DFT results

wurtzite SiC | GW (G0W0 from PBE) | theoretical smallest direct gap 4.999 eV [experiment: SiC (3C, F-43m): smallest direct gap = 6.0 eV (298 K)]
MoSeS (space group P3̄m1) | GFN1-xTB (tight binding) (remark: doubtful: it relaxed to a cell whose proportions differ from the given one's by over 8%) | theoretical smallest direct gap 0.603 eV
cubic CaTiO3 (space group Pm-3m) | r2SCAN | theoretical smallest direct gap 2.784 eV [experiment: CaTiO3 (orthorhombic perovskite, Pnma): smallest direct gap = 3.5 eV (Gamma-Gamma, approximate)]
Ga₂PAs (space group P3m1) | WC | theoretical smallest direct gap 0.804 eV [experiment: GaP0.5As0.5 (alloy, F-43m): smallest direct gap = 2.04 eV (polycrystal, 1e+17 carriers per cm³, 300 K, electroreflectance)]
barium zirconium tin oxide (Ba₂ZrSnO₆) (space group P4/mmm), +3.6% biaxial strain in the (110) plane, other dimensions held | HSE06@PBE | theoretical smallest direct gap 4.589 eV [experiment: unstrained BaZr0.5Sn0.5O3 (alloy, Pm-3m): band gap = 4.2 eV (UV-vis diffuse reflectance at room temperature)]
SnGeS₂ (space group Pmn2₁) | GW (G0W0 from PBE) | theoretical smallest direct gap 1.481 eV
NaSr2O6Br (space group Fm-3m), on the lattice of NaSr2O6I | PBE+D3(BJ) | theoretical smallest direct gap 0.882 eV
α-Ga₄GeO₈ | HSE06 | theoretical smallest direct gap 4.196 eV
lutetium aluminum nitride (LuAl₃N₄) (space group P3m1) | LDA | theoretical smallest direct gap 2.853 eV
lithium arsenide (Li₂As₃) (space group C2/m) | HSE06 | theoretical smallest direct gap 1.165 eV
Ga2BAl3N6 (space group P31m), +2% biaxial strain in the (0001) plane | PBE | theoretical smallest direct gap 3.025 eV
aluminum gallium antimonide (AlGa₂Sb₃) (space group P3m1) | GW (G0W0 from PBE) | theoretical smallest direct gap 0.695 eV
Tl₃AsSe₃ (space group R3m), on the lattice of Tl3AsS3 | HSEsol | theoretical smallest direct gap 0.778 eV [experiment: unstrained Tl3AsSe3 (R3m): band gap = 1.3 eV]
HfGeSi₄N₈ (space group I4̄) | GFN1-xTB (tight binding) | theoretical smallest direct gap 2.221 eV
CaMg2Bi2 (space group P-3m1) | PBE0@PBE | theoretical smallest direct gap 1.573 eV
zinc lead oxide (ZnPbO₂) (space group P4mm), +2% uniaxial strain along [100] | optB88-vdW | theoretical smallest direct gap 2.159 eV